When monoclinic Cs₅F₄Cl (space group C2/m, monoclinic) is calculated with r²SCAN, the static dielectric constant is 10.

When cubic Sc₅AgSe₈ (scandium silver selenide) (space group F-43m, cubic) is calculated with GGA-PBEsol (remark: doubtful), the static dielectric constant is 16.

We ran r2SCAN+D4 on trigonal Ca₂SF₂ (space group P-3m1, trigonal) and found that its static dielectric constant is 9.

We ran GGA-PBEsol on orthorhombic K₂Pt₃Te₄ (potassium platinum telluride) (space group Fmmm, orthorhombic) (remark: doubtful) and found that its static dielectric constant is 17.

When monoclinic RbKLaYO₄ (space group P2/m, monoclinic) is calculated with GGA-PBEsol, the static dielectric constant is 17.

We ran r²SCAN on tetragonal ordered MgSe₀.₂Te₀.₈ (space group I-4m2, tetragonal) (-2% biaxial strain in the (001) plane) and found that its static dielectric constant is 7.

We ran GGA-PBEsol on Li2SnSSe2 (space group Imm2) (remark: doubtful) and found that its static dielectric constant is 9.

We ran GGA-PBEsol on rhombohedral BaSr₂H₃O₃Br₃ (space group R3, rhombohedral) and found that its static dielectric constant is 9.

When orthorhombic SrAgPO₄ (space group Cmcm, orthorhombic) is calculated with r2SCAN+D4, the static dielectric constant is 10.

When monoclinic BaCaAg₄S₄ (barium calcium silver sulfide) (space group C2/m, monoclinic) is calculated with GGA-PBEsol (remark: doubtful), the static dielectric constant is 19.

When LuF3 (space group Pm-3m) (started as R-3c) is calculated with r2SCAN+D3(BJ)-ATM, the static dielectric constant is 6. Experimentally, LuF3 (Pnma) has a static permittivity of 9.629 (along b, 295 K, polarized infrared reflectance).

We ran GGA-PBEsol on Ga2Te5 (space group I4/m) (remark: doubtful) and found that its static dielectric constant is 25.

When orthorhombic tantalum(V) oxide (space group Cmmm, orthorhombic) is calculated with r²SCAN (remark: doubtful: two programs disagree under PBEsol), the static dielectric constant is 269. Measurements on Ta2O5 (phase not stated) find a static permittivity of 25 (bulk material).

We ran GGA-PBEsol on triclinic ScIn₂AuO₆ (scandium indium gold oxide) (space group P-1, triclinic) and found that its static dielectric constant is 20.

We ran GGA-PBEsol on Mg4Si3GeN8 (space group P1) (+2.4% uniaxial strain along [010]) and found that its static dielectric constant is 9.

When monoclinic Ba₅SrTe₂Se₄ (space group C2/m, monoclinic) is calculated with GGA-PBEsol, the static dielectric constant is 13.

When tetragonal MgLa₂SiO₆ (space group I4/m, tetragonal) is calculated with GGA-PBEsol, the static dielectric constant is 25.

We ran GGA-PBEsol on orthorhombic CdBe₃SeTe₃ (space group Amm2, orthorhombic) and found that its static dielectric constant is 9.

When tetragonal Cd₂SnSiP₄ (space group I-4, tetragonal) (-1.2% biaxial strain in the (110) plane) is calculated with GGA-PBEsol (remark: doubtful), the static dielectric constant is 14.

When cubic Sr₃PbS₄ (strontium lead sulfide) (space group Pm-3m, cubic) is calculated with GGA-PBEsol, the static dielectric constant is 53.

When orthorhombic barium magnesium fluoride (space group Cmc2₁, orthorhombic) is calculated with r²SCAN, the static dielectric constant is 11. Measurements on BaMgF4 (Cmc21) find a static permittivity of 10 (film).

When monoclinic Ca₄TaSbN₆ (space group C2, monoclinic) is calculated with GGA-PBEsol (remark: doubtful), the static dielectric constant is 41.

When trigonal K₂GeH₆ (space group P-3m1, trigonal) (on the lattice of K2SiH6) is calculated with r²SCAN, the static dielectric constant is 7.

When tetragonal BeZnTe₂ (beryllium zinc telluride) (space group P-4m2, tetragonal) (-0.8% uniaxial strain along [110]) is calculated with GGA-PBEsol, the static dielectric constant is 10.

When tetragonal Na₄Be₄AsP₃ (space group I4mm, tetragonal) (at 3 GPa) is calculated with GGA-PBEsol, the static dielectric constant is 12.

When rhombohedral Mg₂In₃GaO₈ (magnesium indium gallium oxide) (space group R-3m, rhombohedral) (-3.6% biaxial strain in the (11-20) plane, other dimensions held) is calculated with GGA-PBEsol, the static dielectric constant is 9.

We ran GGA-PBEsol on rhombohedral ZnIn₂TiO₆ (zinc indium titanium oxide) (space group R3, rhombohedral) (-4.5% uniaxial strain along [0001], other dimensions held) and found that its static dielectric constant is 19.

When RbMgSbCl6 (space group P312) is calculated with GGA-PBEsol, the static dielectric constant is 9.

When monoclinic Na₂LaBiS₄ (sodium lanthanum bismuth sulfide) (space group P2/m, monoclinic) is calculated with GGA-PBEsol, the static dielectric constant is 28.

When monoclinic CsNa₂SbSeS₃ (space group Cm, monoclinic) is calculated with GGA-PBEsol, the static dielectric constant is 8.

When rhombohedral KH₃N₃C₃O₃Cl (space group R3m, rhombohedral) is calculated with r²SCAN, the static dielectric constant is 5.

We ran r²SCAN on orthorhombic ScGa₂N₃ (scandium gallium nitride) (space group Imm2, orthorhombic) and found that its static dielectric constant is 11.